* ordered Ga0.5Al0.5N [P3m1]: CHGNet 0.3.0 (machine-learned potential) average volume per atom 11.2 Å³ per atom
* CsBiRe2O8 [P-3m1]: DFT (PBEsol) average volume per atom 21.8 Å³ per atom
* ordered W0.5Mo0.5Ge0.5Si1.5 [P4mm], (001) plane strained biaxially by +2%: DFT (r2SCAN) average volume per atom 14.3 Å³ per atom
* alpha-Si3N4 [P31c], +2.4% biaxial strain in the (0001) plane: DFT (PBE) average volume per atom 11.1 Å³ per atom [experiment: unstrained Si3N4 (P31c): volume 10.49 Å³/atom (diffraction)]
* SnGe3 [P3m1], +1% biaxial strain in the (11-20) plane: vdW-DF-cx average volume per atom 27.1 Å³ per atom
* Zn2GeP2I2 [C2]: PET-OMat-S+D3(BJ) (machine-learned potential) average volume per atom 26.1 Å³ per atom
* Cs2AgInBr6 [P4/mmm]: optB88-vdW average volume per atom 33.9 Å³ per atom
* SrZrAg2Pb2 [P-62m], at 2 GPa: MACE-MPA-0+D3(BJ) (machine-learned potential) average volume per atom 23.5 Å³ per atom
* tetragonal SrC2 [I4/mmm], -1.5% uniaxial strain along [110]: PET-OMAD-S (machine-learned potential) average volume per atom 18.2 Å³ per atom [experiment: unstrained SrC2 (I4/mmm): volume 19.09 Å³/atom (diffraction)]
* Ta2CS [R-3m], (10-10) plane strained biaxially by -3.6%: DFT (PBEsol) average volume per atom 12.9 Å³ per atom
* YInN2 [P3m1]: DFT (PBE) average volume per atom 17.2 Å³ per atom
* HfTi2VO8 [P-4m2], (001) plane strained biaxially by +1.2%: PET-OMat-S (machine-learned potential) average volume per atom 12.4 Å³ per atom
* MoSeTe [P-3m1]: PBE+D3(BJ) average volume per atom 21.9 Å³ per atom
* ordered Hg0.5Zn0.5S0.75Se0.25 [P3m1], (11-20) plane strained biaxially by +1.2%: Stillinger-Weber (force field) average volume per atom 23.3 Å³ per atom
* Au2CuClBr2 [P3m1]: DFT-LDA average volume per atom 19.5 Å³ per atom
* Sr2TiSnO6 [P4mm]: rigid-ion Morse (force field) (remark: doubtful) average volume per atom 12.8 Å³ per atom
* Zn6STe5 [Cm], (010) plane strained biaxially by +2%: PET-MAD-S 1.6+D3(BJ) (machine-learned potential) average volume per atom 27.1 Å³ per atom
* h-BN [P63/mmc]: rev-vdW-DF2 average volume per atom 9.0 Å³ per atom [experiment: volume 9.04 Å³/atom (diffraction)]
* Ba2ZnSb2 [Ibam], +1% biaxial strain in the (001) plane: DFT (PBEsol) average volume per atom 35.2 Å³ per atom [experiment: unstrained Ba2ZnSb2 (Ibam): volume 35.37 Å³/atom (200 K, diffraction)]
* Ti3Fe5P4 [Pm]: DFT (PBE) average volume per atom 11.8 Å³ per atom
* spinel ZnIn2O4, (001) plane strained biaxially by -1%: DFT (PBE) average volume per atom 13.1 Å³ per atom
* NbCoCu [Imma]: DFT (PBEsol) average volume per atom 12.8 Å³ per atom
* Ru4Co [R-3m], (0001) plane strained biaxially by -1.2%: PET-OMat-S (machine-learned potential) average volume per atom 13.1 Å³ per atom
* Ti4Co7Ge6 [Im-3m]: MACE-MPA-0 (machine-learned potential) average volume per atom 13.2 Å³ per atom
* AgNa3O2 [R-3m]: PBE+U+D3(BJ) average volume per atom 19.4 Å³ per atom [experiment: AgNa3O2 (Ibam): volume 14.74 Å³/atom (diffraction)]
* ordered Zr0.5Ti0.5Si [Pmmm]: optB88-vdW average volume per atom 16.7 Å³ per atom
* zinc-blende Si0.5Ge0.5, -2% uniaxial strain parallel to [111]: GFN1-xTB (tight binding) average volume per atom 22.9 Å³ per atom
* V4WCN4 [P3m1]: DFT (PBEsol) average volume per atom 8.9 Å³ per atom
* Hf3NiSi4 [Pm]: DFT (PBEsol) average volume per atom 15.8 Å³ per atom
* FeCu3Co4Mn4Ni4 [I4mm]: DFT (PBE) average volume per atom 11.6 Å³ per atom
* In5GaN6 [P3m1], -0.5% uniaxial strain along [0001]: DFT-LDA average volume per atom 14.6 Å³ per atom
* ordered Cd0.2Zn0.8S0.8Se0.2 [R3m], (0001) plane strained biaxially by +1.5%: Stillinger-Weber (force field) average volume per atom 21.8 Å³ per atom